Calculations on CaCdBr4 (P2/m) with r²SCAN+D4 yield a theoretical E<sub>gap</sub> of 3.64 eV.
Calculations on rhombohedral FeRuBi<sub>2</sub>O<sub>6</sub> (R3, No. 146) (under uniaxial strain of +1.6% in the [0001] direction) with GGA-PBE yield a theoretical E<sub>gap</sub> of 0.00 eV.
Calculations on trigonal AlIn<sub>2</sub>P<sub>3</sub> (P3m1, No. 156) (same cell size and shape as In<sub>2</sub>AlAs<sub>3</sub>) with PBE0 yield a theoretical E<sub>gap</sub> of 1.76 eV.
With GGA-PBE, we obtain for trigonal Al<sub>6</sub>Zr<sub>3</sub>Hf<sub>3</sub>C<sub>10</sub> (P3m1, No. 156) (+1.5% isotropic strain within the (11-20) plane) a theoretical E<sub>gap</sub> of 0.00 eV.
With GGA-PBE, we obtain for rhombohedral TiSnC<sub>2</sub> (R-3m, No. 166) (-1.2% isotropic strain within the (0001) plane) a theoretical E<sub>gap</sub> of 0.00 eV.
Calculations on cubic CaF<sub>2</sub> (calcium difluoride) (Fm-3m, No. 225) with revPBE yield a theoretical E<sub>gap</sub> of 7.18 eV. As measured, it has a band gap of 12.0 eV.
Calculations on rhombohedral Ga<sub>2</sub>AlInO<sub>6</sub> (R3, No. 146) (under uniaxial strain of +2% in the [1-100] direction) with PBE0@PBE yield a theoretical E<sub>gap</sub> of 4.55 eV.
With GW (G0W0 from PBE), we obtain for MgO (Fm-3m) (+1.5% uniaxial strain along [111]) a theoretical E<sub>gap</sub> of 6.67 eV. Experiment gives unstrained MgO (magnesia, Fm-3m) a band gap of 7.8 eV.
With WC, we obtain for monoclinic Ta<sub>2</sub>ZrC<sub>3</sub> (C2/m, No. 12) a theoretical E<sub>gap</sub> of 0.00 eV.
With HSE, we obtain for monoclinic Ge<sub>2</sub>Si<sub>5</sub> (Cm, No. 8) (pressure: 2 GPa) a theoretical E<sub>gap</sub> of 1.11 eV.
Calculations on Ga3AlAsSb3 (P3m1) with GGA-PBE yield a theoretical E<sub>gap</sub> of 0.00 eV.
With r²SCAN, we obtain for tetragonal Co<sub>2</sub>LaCeSi<sub>2</sub> (P4mm, No. 99) (+1% isotropic strain within the (001) plane) (remark: doubtful) a theoretical E<sub>gap</sub> of 0.00 eV.